Computed values

r²SCAN gives Ba4Zr3HfO12 (#123) a D_calc of 6.696 g/cm3, an average nearest-neighbor distance of 2.270 angstrom, a length of lattice vector a of 4.198 angstrom, a cell length c of 16.79 angstrom and an avg. NN distance at the Hf site (6 neighbors) of 2.094 angstrom.
When SrAl2 (Fd-3m) is measured, a = 8.325 Å. When SrAl2 (orthorhombic, Imma) is measured, the density is 3.12 g/cm³. PBE predicts that C15 SrAl2 has a D_calc of 3.302 g/cm3, an average nearest-neighbor distance of 3.099 angstrom, a length of lattice vector a of 8.289 angstrom and an avg. NN distance at the Sr site (16 neighbors) of 3.475 angstrom.
r²SCAN gives RuCo2TiSi8 (#47) a D_calc of 4.936 g/cm3, an average nearest-neighbor distance of 2.348 angstrom, a length of lattice vector a of 3.797 angstrom, a lattice constant b of 6.571 angstrom, a cell length c of 6.626 angstrom and an avg. NN distance at the Ti site (8 neighbors) of 2.643 angstrom.
PBEsol gives HfNbO4 (#11) a D_calc of 8.531 g/cm3, an average nearest-neighbor distance of 2.060 angstrom, a length of lattice vector a of 5.629 angstrom, a lattice constant b of 3.280 angstrom, a cell length c of 7.432 angstrom and a β (conventional cell) of 107.9 °.